When a sheet of Sc2Te3 in R-3m (3 layers thick) is calculated with DFT (PBE), the conduction band minimum below the vacuum level is 4.89 eV.
We ran hybrid DFT (HSE06) on the (110) surface of Si in Ia-3 (9.3 Å film, hydrogen-capped) and found that its conduction band minimum below the vacuum level is 3.72 eV.
We ran HSE03 on a (11-20)-oriented Zn3MgO4 surface in R-3m (7.6 Å thin film) (remark: doubtful: the step to a band edge, which was taken from another method's bands, may not hold here) and found that its conduction band minimum below the vacuum level is 4.08 eV.
When a (11-20)-oriented AgLaF4 surface in R-3m (8.3 Å thin film) is calculated with HSE06@PBE, the conduction band minimum below the vacuum level is 2.36 eV.
When a (11-20)-oriented ZnCdSSe surface in P3m1 (8.2 Å thin film) is calculated with PW91, the conduction band minimum below the vacuum level is 4.17 eV.
When ZrO2 (phase not stated) is measured, the electron affinity is 2.4 eV. When the (001) surface of monoclinic ZrO2 in P21/c (7.8 Å film) is calculated with HSE06@PBE, the conduction band minimum below the vacuum level is 2.55 eV.
We ran DFT-LDA on the (111) surface of Cs2SnI6 in Fm-3m (20.9 Å film) and found that its conduction band minimum below the vacuum level is 5.63 eV.
In experiments on Al2O3 (amorphous), the electron affinity is 3 eV. We ran DFT (PBE) on a (0001)-oriented alpha-Al2O3 surface (8.8 Å thin film) and found that its conduction band minimum below the vacuum level is 1.84 eV.
We ran PBE+D3 on a sheet of BiSbTe3 in R3m (2 layers thick) (remark: doubtful) and found that its conduction band minimum below the vacuum level is 4.19 eV.
When a (001)-oriented SnCdO3 surface in Pnma (11.1 Å thin film) is calculated with LAK, the conduction band minimum below the vacuum level is 5.79 eV.
We ran DFT (PBE) on the (11-20) surface of NaNCO in R3m (5.2 Å film) and found that its conduction band minimum below the vacuum level is 1.49 eV.
Experimentally, MoO3 (Pnma) has an electron affinity of 6.4 eV. When a sheet of α-MoO3 in Pnma (2 layers) is calculated with r2SCAN+rVV10, the conduction band minimum below the vacuum level is 6.71 eV.
We ran hybrid DFT (HSE06) on a sheet of AlN and found that its conduction band minimum below the vacuum level is 2.09 eV.
We ran revTPSS on a (10-11)-oriented SnLi2N2 surface in P-3m1 (10.1 Å thin film) and found that its conduction band minimum below the vacuum level is 2.56 eV.
When PbSe (Fm-3m) is measured, the electron affinity is 4.2 eV. When a (001)-oriented B1 PbSe surface (6.1 Å thin film) is calculated with HSE06@PBE, the conduction band minimum below the vacuum level is 3.01 eV.
We ran DFT-LDA on a sheet of Pt4S3Se4Te in Pm (layer number N = 1) (remark: doubtful) and found that its conduction band minimum below the vacuum level is 4.79 eV.
Experiment gives WS2 (R3m) an electron affinity of 3.62 eV (film, 1 layer, inverse photoemission with UPS). We ran DFT-LDA on a sheet of WS2 in P63/mmc (2 layers thick) and found that its conduction band minimum below the vacuum level is 4.20 eV.
When the (100) surface of MgHg2Te3 in I-4m2 (9.2 Å film) is calculated with DFT (PBE), the conduction band minimum below the vacuum level is 4.17 eV.
When a sheet of Sn2Pb2I3Br5 is calculated with DFT (PBE) (remark: doubtful: the cells may differ in a second way, such as a distortion that only some of them made, so their differences needn't come from the stated change), the conduction band minimum below the vacuum level is 4.17 eV.
When a (110)-oriented chalcopyrite GaAgSe2 surface (8.4 Å thin film) is calculated with PBEsol+D3, the conduction band minimum below the vacuum level is 4.31 eV.
We ran DFT (PBEsol) on a (11-20)-oriented CuPt-ordered GaInSb2 surface in R3m (8.9 Å thin film) and found that its conduction band minimum below the vacuum level is 3.96 eV.
When a (010)-oriented orthorhombic MgSiN2 surface (9.7 Å thin film) is calculated with hybrid DFT (HSE06), the conduction band minimum below the vacuum level is 2.22 eV.
We ran HSE03 on a (110)-oriented NaCl-type LiH surface (12.6 Å thin film) and found that its conduction band minimum below the vacuum level is 1.10 eV.
We ran PBE+D3(BJ) on a sheet of Pt4SeS5Te2 (remark: doubtful) and found that its conduction band minimum below the vacuum level is 4.95 eV.
We ran DFT-LDA on the (11-20) surface of Al2NP in P3m1 (5.2 Å film) and found that its conduction band minimum below the vacuum level is 4.18 eV.
We ran PW91 on a sheet of Ga4TeS3 (remark: doubtful) and found that its conduction band minimum below the vacuum level is 4.36 eV.
We ran HSE06@PBE on a sheet of Sn4SeS7 in P3m1 (2 layers thick) (remark: doubtful) and found that its conduction band minimum below the vacuum level is 4.93 eV.
Experimentally, BN (cubic, F-43m) has an electron affinity of -0.3 eV. When a sheet of r-BN in R3m (4 layers) is calculated with rev-vdW-DF2 (remark: doubtful), the conduction band minimum below the vacuum level is 1.61 eV.
When a sheet of Sn2S3Se in Cm (2 layers) is calculated with DFT-LDA (remark: doubtful), the conduction band minimum below the vacuum level is 5.46 eV.
We ran DFT (PBE) on a (001)-oriented TaAlO4 surface in C2/m (12.4 Å thin film) and found that its conduction band minimum below the vacuum level is 3.01 eV.
We ran DFT (r2SCAN) on a sheet of Cr2ICl5 (remark: doubtful) and found that its conduction band minimum below the vacuum level is 5.11 eV.
We ran PBE0@PBE on a sheet of monoclinic As2Se3 (2 layers thick) and found that its conduction band minimum below the vacuum level is 3.22 eV.